Formula; Space group; expt.; Functional; Volume [Å³ per atom]
CsNa2Hg2F7; I4/mmm; -; DFT-r2SCAN; 16.7
La2GdAuO6; P-1; -; DFT-r2SCAN; 15.4
Rb3AgNi2Cl9; P-3m1, no. 164; -; r2SCAN+U; 24.2
Li4NiSbO6; C2; -; r2SCAN+U; 9.0
La2NiPd; Amm2, no. 38; -; DFT-r2SCAN; 24.3
PdHCl5; Cm, no. 8; -; r2SCAN+rVV10; 20.8
NaTe3; P-3c1, no. 165; -; r2SCAN+rVV10; 32.0
BaCa2Zn6; P6/mmm, no. 191; -; DFT-r2SCAN; 23.8
Ac2CuCoO6; C2/m, no. 12; -; r2SCAN+U; 12.2
RbInPu2Br8; P2/m; -; r2SCAN+rVV10; 38.0
Sc6Ni18Si11; Immm, no. 71; -; DFT-r2SCAN; 12.3
Na2CuP2O7; P2_1/c, no. 14; volume 12.65 Å³/atom (diffraction); r2SCAN+U; 12.5
Cm2GeCl2; P-3m1; -; r2SCAN+rVV10; 27.5
Cu2InTeS2; Cc; -; DFT-r2SCAN; 22.4
Na2CrF8; C2/m; -; DFT-r2SCAN; 13.1
LaRuAs2; I4/mmm, no. 139; -; DFT-r2SCAN; 21.6
La4Cd3Tl; R-3m; -; DFT-r2SCAN; 30.7
Rb2CoO3; Cmce, no. 64; -; r2SCAN+U; 19.0
BaCaRhIn2; P4/mmm, no. 123; -; DFT-r2SCAN; 29.4
Ba3Sc2PuO9; P-3m1; -; r2SCAN+U; 14.8
Ba2CuZnO4; P4/mmm, no. 123; -; r2SCAN+U; 17.5
NaCe(CO3)2; Pmc2_1, no. 26; -; r2SCAN+U; 11.8
Hf3Ti3CoTe2; P-62m; -; DFT-r2SCAN; 19.0
K2UTiO6; Fm-3m, no. 225; -; DFT-r2SCAN; 13.4
LaMnSb3; Pbcm, no. 57; -; r2SCAN+rVV10; 26.0
HfIrGa5; P4/mmm, no. 123; -; DFT-r2SCAN; 16.9
Ti12PdZn3; P4/mmm, no. 123; -; DFT-r2SCAN; 16.2
ThTl3; Pm-3m, no. 221; -; DFT-r2SCAN; 27.7
Cu5(SeO3)4Cl2; P21/c; volume 14.88 Å³/atom (293 K, diffraction); r2SCAN+U; 15.0
Na2CuF5; Imm2; -; DFT-r2SCAN; 14.6
SrLa2Zn2Ga2; R-3m, no. 166; -; DFT-r2SCAN; 24.9
CuNb2Te4; Pm, no. 6; -; DFT-r2SCAN; 24.9